Benchmark for Li2Nd2Ge3 (Cmcm)

### Volume
| source | value | notes |
|---|---|---|
| lab | 20.30 Å³/atom | 200 K, diffraction |
| r2SCAN meta-GGA | 20.57 Å³/atom | calculated |